DFT results

[PW91] B2NAs [#115], keeping the B2NP lattice (remark: without LO-TO splitting): highest phonon wavenumber at q = 0 (without LO–TO splitting) = 909 cm^-1
[DFT-PBEsol] Mg4SSeTe2 [#111], (001) biaxial strain, ε = -1% (remark: without LO-TO splitting): highest phonon wavenumber at q = 0 (without LO–TO splitting) = 306 cm^-1
[DFT-PBE] gallium(III) chloride (GaCl3), freestanding sheet (remark: doubtful; without LO-TO splitting): highest phonon wavenumber at q = 0 (without LO–TO splitting) = 338 cm^-1
[PET-OMAD-S (machine-learned potential)] NbTiGe2Si2 [#22] (remark: without LO-TO splitting): highest phonon wavenumber at q = 0 (without LO–TO splitting) = 368 cm^-1
[DFT-PBE] sulfuric anhydride (SO3) [#167] (remark: without LO-TO splitting): highest phonon wavenumber at q = 0 (without LO–TO splitting) = 703 cm^-1
[DFT-PBE] silicon dioxide (SiO2) [#182], (0001) biaxial strain, ε∥ = +2.4%, ε⊥ = 0 (remark: without LO-TO splitting): highest phonon wavenumber at q = 0 (without LO–TO splitting) = 1211 cm^-1 [measured: unstrained SiO2 (P42/mnm): highest zone-centre phonon = 966.2 cm⁻¹ (Raman)]
[MACE-MPA-0 (machine-learned potential)] AlIn2NSb2 [#156] (remark: without LO-TO splitting): highest phonon wavenumber at q = 0 (without LO–TO splitting) = 650 cm^-1
[PET-OMat-S (machine-learned potential)] Ni3Co4Mn [#115] (remark: without LO-TO splitting): highest phonon wavenumber at q = 0 (without LO–TO splitting) = 270 cm^-1
[MACE-MPA-0+D3(BJ) (machine-learned potential)] ordered W0.25Mo0.75S2 [#25] (remark: without LO-TO splitting): highest phonon wavenumber at q = 0 (without LO–TO splitting) = 484 cm^-1
[DFT-PBE] Pb2SeTe [R-3m], -1% biaxial strain in the (0001) plane (remark: without LO-TO splitting): highest phonon wavenumber at q = 0 (without LO–TO splitting) = 120 cm^-1
[DFT-PBEsol] ordered Si0.25Ge0.75 [#187], -1% axial strain in the [1-100] direction (remark: without LO-TO splitting): highest phonon wavenumber at q = 0 (without LO–TO splitting) = 451 cm^-1
[DFT-r2SCAN] alpha-titanium, (0001) biaxial strain, ε = +1% (remark: without LO-TO splitting): highest phonon wavenumber at q = 0 (without LO–TO splitting) = 177 cm^-1
[SevenNet-0 (machine-learned potential)] copper antimony diselenide (CuSbSe2) [#160] (remark: without LO-TO splitting): highest phonon wavenumber at q = 0 (without LO–TO splitting) = 189 cm^-1 [measured: CuSbSe2 (Pnma): highest zone-centre phonon = 223.1 cm⁻¹ (film, far-infrared FTIR)]
[DFT-r2SCAN] calcium selenide (CaSe) [#225], keeping the PbSe lattice (remark: without LO-TO splitting): highest phonon wavenumber at q = 0 (without LO–TO splitting) = 136 cm^-1 [measured: unstrained CaSe (Fm-3m): highest zone-centre phonon = 168 cm⁻¹ (single crystal, infrared reflection)]
[GFN1-xTB (tight binding)] tungsten disulphide (WS2) [#194], (0001) biaxial strain, ε = -2.4% (remark: without LO-TO splitting): highest phonon wavenumber at q = 0 (without LO–TO splitting) = 463 cm^-1 [measured: unstrained WS2 (P63/mmc): highest zone-centre phonon = 438.3 cm⁻¹ (powder, 300 K, infrared reflectance)]
[DFT (LDA)] zincblende barium sulphide (remark: without LO-TO splitting): highest phonon wavenumber at q = 0 (without LO–TO splitting) = 203 cm^-1 [measured: BaS (Fm-3m): highest zone-centre phonon = 150 cm⁻¹ (infrared reflection TO mode)]